First-principles data

AlGe2Yb2 [P4/mbm, #127]; r²SCAN; formation energy: -0.71 eV/atom
CoNi5 [R32]; r²SCAN; magnetic moment: 0.93 Bohr magnetons per atom
TbOH [F-43m]; PBE; bulk modulus B: 126 GPa
Cu3MgCoO6 [C2]; r²SCAN; mean atomic volume: 10.1 A^3/atom
Ba2VF6 [I4/mmm]; r2SCAN+U; mean atomic volume: 15.5 A^3/atom
PdRb2S3Se3 [Pm, #6]; r2SCAN+rVV10; calculated E_gap: 1.15 eV
HgLi2Sc2Te5 [R3m, #160]; r2SCAN+rVV10; frequency of the softest optical mode at the Brillouin-zone center: 22 1/cm; maximum zone-center phonon frequency with LO-TO splitting: 329 1/cm
CsSbI6 [C2/c]; r2SCAN+rVV10; formation energy: -0.59 eV/atom
Ti2W2Zr [I4/mmm, #139]; PBE; mean atomic volume: 17.8 A^3/atom
F23Mn12 [Imm2, #44]; r2SCAN+rVV10; mean atomic volume: 13.0 A^3/atom
AgBSe2 [I-42d, #122]; HSE06; calculated min. direct gap: 2.62 eV
F6KNaTh [P-3, #147]; r²SCAN; ρ: 5.22 g/cm^3; energy relative to the most stable decomposition products: 7 meV/atom; cohesive energy E_c: 5.33 eV/atom; vs measured: density 4.987 g/cm³ (X-ray density, X-ray diffraction)
yttrium sesquitelluride (Y2Te3) [P21/m, #11]; PBE; ρ: 5.02 g/cm^3; energy relative to the most stable decomposition products: 59 meV/atom; cohesive energy E_c: 4.51 eV/atom
Fe4Li5MoO10 [C2/m, #12]; r2SCAN+U; calculated min. direct gap: 1.14 eV
AsClV2 [R-3m, #166]; r²SCAN; mean atomic volume: 18.7 A^3/atom
CdCsNa3Te3 [Pmm2, #25]; HSEsol; calculated min. direct gap: 1.45 eV; ρ: 4.17 g/cm^3; energy relative to the most stable decomposition products: 63 meV/atom
ZnBe2MoN4 [P-42m]; r2SCANh; magnetic moment: 0.00 Bohr magnetons per atom
serrabrancaite (MnPO4·H2O); r2SCAN+U+rVV10; calculated min. direct gap: 2.15 eV
K2Sn4Sr [I4/mcm, #140]; r²SCAN; ρ: 4.00 g/cm^3; energy relative to the most stable decomposition products: 68 meV/atom; cohesive energy E_c: 2.77 eV/atom; electronic density of states at the Fermi level N(E_F): 0.11 per eV per atom
Co2NbSn2Zr [P-4m2, #115]; PBEsol; formation energy: -0.42 eV/atom
Sr2FeRuO6 [I4/mmm]; r2SCAN+U; mean atomic volume: 12.1 A^3/atom
CsI2LuS [Pnma, #62]; PBE; calculated min. direct gap: 3.13 eV
CrCsO2 [I-42d, #122]; r²SCAN; largest atom-resolved magnetic moment: 2.34 μ_B; μ_0M: 0.48 T; Fermi-level spin polarization magnitude: 100 %; energy advantage of parallel spin alignment over the best alternative arrangement: 45 meV per magnetic atom
Be6N9Nb2V [P1, #1]; r²SCAN; calculated E_gap: 2.27 eV
Bi2EuO4 [C2/m, #12]; r2SCAN+rVV10 (remark: the magnetic order is undecided); largest atom-resolved magnetic moment: 6.45 μ_B; μ_0M: 0.63 T; Fermi-level spin polarization magnitude: 75 %; energy advantage of parallel spin alignment over the best alternative arrangement: 0.0 meV per magnetic atom
Ba2BiO6Y [R-3, #148]; G0W0 with spin-orbit coupling; calculated E_gap: 4.31 eV
BCa2ClN2 [Pnma, #62]; PBEsol; mean atomic volume: 16.6 A^3/atom; vs measured: volume 16.94 Å³/atom (diffraction)
CeRu4B4 [P42/n]; r²SCAN; magnetic moment: 0.00 Bohr magnetons per atom
Mn2Fe2Pt4B [P4/mmm]; r²SCAN; formation energy: -0.36 eV/atom
ScCrRh6C [F-43m]; PBE; magnetic moment: 0.22 Bohr magnetons per atom
SmHoIn2O6 [Amm2], gap: HSE06, wavelength: 589, thickness: 500; PBE with independent particles and HSE06's gap; high-frequency dielectric constant ε_∞ in the independent-particle approximation: 4.34
AlB4Cu [P6/mmm, #191]; r²SCAN; mean atomic volume: 8.4 A^3/atom